* Ca3Ta2N4 in P-3m1: r2SCAN, from the optical spectrum plasma frequency of the conduction electrons 4.62 eV
* SrO2 in C2/c, no. 15: r2SCAN+rVV10 crystal density 4.61 g cm⁻³, E_compound − E_competing phases -115 meV/atom, cohesive energy 4.71 eV/atom [measured: SrO2 (tetragonal, I4/mmm): density = 4.78 g/cm³ (298 K)]
* YPtRh2O6 in Cmmm, no. 65: r2SCAN meta-GGA ΔHf -1.61 eV/atom
* PdSe in P42/m, no. 84: r2SCAN meta-GGA volume 20.1 A^3/atom [measured: PdSe (P42/mbc): volume = 19.50 Å³/atom (153 K, diffraction)]